DFT results

compound & space group & system & theory & remark & result & lab value \\
\hline
CsSnS3 & P-1 & - & r²SCAN & - & cell volume per atom 32.4 Å3/atom & - \\
Co₂Fe & C2/c & - & BLYP & - & net magnetization 1.85 Bohr magnetons per atom & - \\
Y₂In₂Se₅S & Cm & uniaxially strained by -4.5% along [001] & r2SCAN+D3(BJ) & without LO-TO splitting & maximum zone-center phonon frequency (no LO-TO splitting) 297 cm-1 & - \\
Cs₃Rb₂CuSb₂ & R3̄m & applied [0001]–[112̄0] shear of +4.5% & r²SCAN & - & computed smallest valence-to-conduction band gap at the same k-point 1.639 eV & - \\
RbLiSnCl6 & P312 & -0.8% biaxial strain in the (0001) plane & HSE & without LO-TO splitting & maximum zone-center phonon frequency (no LO-TO splitting) 323 cm-1 & - \\
HfIn2 & P4/mmm & - & r2SCAN+D3(BJ) & - & basal-plane ρλ 10.21 10⁻¹⁶ Ω m²; ρ_0 × λ (∥ c) 14.87 10⁻¹⁶ Ω m² & - \\
K2NaBi & P63/mmc & -2% biaxial strain in the (0001) plane & r2SCANh & - & computed smallest valence-to-conduction band gap at the same k-point 0.699 eV & - \\
Ti₃Si & Pm3̄n & lattice parameters set to V₃Si values & HSE & - & average DOS within approximately ±0.2 eV of the Fermi level 0.855 states/eV per atom & - \\
Ni₅PtCu₄Ga₂ & C2/m & - & MACE-MPA-0 (machine-learned potential) & - & modulus of rigidity (Hill average) 64.32 GPa; aggregate Young's modulus Y (VRH) 170.7 GPa; maximum zone-centre phonon frequency ω_max of the modelled cell 250.2 cm-1; excess enthalpy over a mechanical mixture of Cmmm Ni₃Cu₂Ga and Cmmm Pt₃Cu₂Ga 8.593 meV per atom; Poisson's ratio ν_H in the Hill approximation 0.327; v_L (polycrystal) 4.992 km s⁻¹ & - \\
rocksalt InP & - & uniaxially strained by -0.75% along [111] & r²SCAN & - & cell volume per atom 20.7 Å3/atom & unstrained InP (F-43m): volume 25.03 Å³/atom (diffraction) \\
ZrPt₃Si₂ & P6/mmm & - & LDA (VWN) & - & average DOS within approximately ±0.2 eV of the Fermi level 0.746 states/eV per atom & - \\
SrSnSe₂ & P4/mmm & - & MS0 & doubtful: the cell and its end members may not have kept one structure & excess enthalpy over a mechanical mixture of Fm3̄m SnSe and Fm3̄m SrSe 16.32 meV per atom & - \\
CaMgSi₂P₄ & I4̄ & - & r²SCAN & doubtful: the cell and its end members may not have kept one structure & excess enthalpy over a mechanical mixture of I4̄2d MgSiP₂ and I4̄2d CaSiP₂ 50.62 meV per atom & - \\
AlGa & Cm & - & r²SCAN & - & computed band gap 0.00 eV & - \\
SmNi₂P₂ & Fmmm & under biaxial strain of +2% in the (001) plane & HSE & - & average DOS within approximately ±0.4 eV of the Fermi level 0.333 states/eV per atom; maximum site-projected spin moment 5.159 μ_B & - \\
CdPt₅As & P4/mmm & lattice parameters set to CdPt₅P values & GGA-PBEsol & - & minimum optical phonon frequency ω_min at the Γ point (imaginary modes negative) 76.17 cm-1 & - \\